| Crystal | Space group | Case | Theory | Remark | net magnetic moment μ [μ_B/atom] | lab value |
|---|---|---|---|---|---|---|
| HfFe2 | Fd-3m | spins up-up-down-down | r2SCAN | - | 0.0 | HfFe2 (Fd-3m): net moment = 1.12 μB/atom (at 4.2 K) |
| trigonal MnCaNa$_{2}$P$_{2}$O$_{8}$ | P$\bar{3}$m1 | - | HLE16 | - | 0.4 | - |
| orthorhombic intermetallic MnFe$_{2}$Pb$_{3}$ | Cmmm | - | LDA | - | 0.9 | - |
| orthorhombic intermetallic CoCu$_{3}$ | Cmcm | moments alternating up-down-up-down | PBEsol | - | 0.0 | - |
| orthorhombic intermetallic MnFeSn | Pnma | - | BEEF-vdW | - | 1.9 | - |
| double perovskite MoNiBa$_{2}$O$_{6}$ | Fm$\bar{3}$m | - | r²SCAN+rVV10 | - | 0.2 | - |
| orthorhombic TiBrI$_{2}$ | Ama2 | +1% [010] uniaxial strain | vdW-DF-cx | doubtful: the k-mesh, or the interpolation on it, may be too coarse | 0.1 | - |
| CoPd2Ni2 | I4mm | - | PBEsol | - | 0.8 | - |
| cubic thallium copper fluoride (TlCuF$_{3}$) | Pm$\bar{3}$m | - | TM | - | 0.2 | - |
| hexagonal molybdenum rhenium telluride (MoReTe$_{4}$) | P$\bar{6}$m2 | - | HSE06 | doubtful: the run may have ended in a false, metastable or unconverged electronic or spin state | 0.1 | - |
| monoclinic intermetallic CoInNi$_{4}$ | Pm | - | PBEsol | - | 0.5 | - |
| tetragonal intermetallic HfCrAu$_{6}$ | P4/mmm | - | WC | not the ground state | 0.6 | - |
| monoclinic intermetallic Co$_{2}$NiCu | P2$_{1}$/m | - | PBEsol | - | 0.9 | - |
| tetragonal intermetallic CrAg$_{3}$ | I4/mmm | - | HSE06 | - | 0.0 | - |
| Sr3MnN3 | P63/m | +0.5% biaxial strain in the (0001) plane | HSE06 | - | 0.3 | - |
| MgMnZn2N | P4/mmm | on the lattice of MgMnNi2N | OFR2 | - | 0.5 | - |